First-principles data

Crystal; Space group; Case; Theory; Remark; Result; experiment
tetragonal tantalum digermanide; I4/mmm, tetragonal; -; DFT (r2SCAN); -; formation enthalpy -0.14 eV per atom; -
monoclinic C6H7NO3; P2_1/m, monoclinic; -; r2SCAN+D3(BJ); without LO-TO splitting; ω_max(Γ) 3257 cm-1; -
tetragonal PdSn6 intermetallic; P4/mmm, tetragonal; -; TPSS; doubtful; N(E) within ~0.2 eV of EF 0.400 states/eV per atom; -
tetragonal Ti2MoCo6Al3 intermetallic; P4/mmm, tetragonal; -; mBEEF; doubtful; magnetization M 0.41 μB per atom; -
tetragonal LaY2Co2B2O3; I4/mmm, tetragonal; (001) plane strained biaxially by +1%; rMS-RPBEl; -; N(E) within ~0.2 eV of EF 0.293 states/eV per atom; -
hexagonal Ru10CuPd intermetallic; P-6m2, hexagonal; -; DFT-PBEsol; -; theoretical bandgap energy 0.00 eV; -
trigonal Mo2Re2S7Se; P3m1, trigonal; -; r2SCAN+D3(BJ); -; mean atomic volume 18.2 Å^3/atom; -
monoclinic C3H9ClSn; P2_1/m, monoclinic; at p = 2 GPa; rVV10; -; me* 1.40 m0; -
monoclinic V2Cr2C3 (vanadium chromium carbide); C2/m, monoclinic; -; MACE-MPA-0 (machine-learned potential); -; formation enthalpy -0.36 eV per atom; -
W2VS5Te; P3m1; -; DFT (LDA); -; magnetization M 0.04 μB per atom; -
ZrTiN2; C2; -; DFT (r2SCAN); -; "minimum distance from Ti to its nearest neighbors 2.114 Å; maximum distance from Ti to its first-shell neighbors 2.268 Å"; -
tetragonal IrCoAl2 intermetallic; P4/mmm, tetragonal; (001) plane strained biaxially by +1%; DFT (r2SCAN); -; mean atomic volume 12.6 Å^3/atom; -
VTe2; P-6m2; no spin; r2SCAN+rVV10; -; mean atomic volume 26.2 Å^3/atom; VTe2 (C2/m): volume = 24.47 Å³/atom (diffraction)
Pt6CdAl; P4/mmm; -; r2SCAN-L; -; N(E) within ~0.2 eV of EF 0.855 states/eV per atom; -
triclinic C4H12I4N2; P-1, triclinic; at p = 6 GPa; DFT-PBEsol; -; lowest ω_opt(Γ) (< 0 if imaginary) 55.43 cm-1; -
monoclinic CuNbO3 (copper niobium oxide); P2_1/c, monoclinic; (001) plane strained biaxially by -1%; hybrid DFT (HSE06); -; "threshold energy for strong absorption (10 per micrometer) 2.376 eV; reflectance (589 nm) 27.94 %; refractive index n (λ = 589 nm) 3.240; extinction coefficient κ (λ = 589 nm) 0.076; refractive index n (λ = 193 nm) 2.635; extinction coefficient κ (λ = 193 nm) 1.087"; -
α-germanium selenide; -; (001) plane strained biaxially by +3%; rev-vdW-DF2; -; "strain energy 4.376 meV per atom; average in-plane stress (tensile positive) 0.995 GPa"; -
tetragonal BaCaMnO4 (barium calcium manganese oxide); I4mm, tetragonal; -; vdW-DF; doubtful: it includes the strain energy of another functional's geometry; formation enthalpy -2.75 eV per atom; -
PdCo6Sn4; P3m1; -; DFT (r2SCAN); doubtful: it includes the strain energy of another functional's geometry; formation enthalpy 0.11 eV per atom; -
hexagonal Fe3Sn intermetallic; P6_3/mmc, hexagonal; uniaxially strained by +1% along [1-100], zero transverse strain; DFT (r2SCAN); -; "N(E) within ~0.2 eV of EF 0.532 states/eV per atom; spin polarization near EF -30.67 %; maximum local spin moment 2.630 μB"; unstrained Fe3Sn (D0_19, P63/mmc): ordered moment = 2.27 μB (for Fe, 77 K)
monoclinic NbW2S6 (niobium tungsten sulfide); Cm, monoclinic; -; vdW-DF2; doubtful: it includes the strain energy of another functional's geometry; formation enthalpy -0.90 eV per atom; -
Ti3S4Te2; C2/m; -; r2SCAN+D3(BJ); -; avg. 1NN shell distance (Ti site) 2.496 Å; -
monoclinic Pd2Ni3In2 intermetallic; C2/m, monoclinic; -; DFT (r2SCAN); -; theoretical bandgap energy 0.00 eV; -
tetragonal MgPb3S2SeTe; I4mm, tetragonal; +1.6% axial strain in the [110] direction; MS1; -; theoretical bandgap energy 0.74 eV; -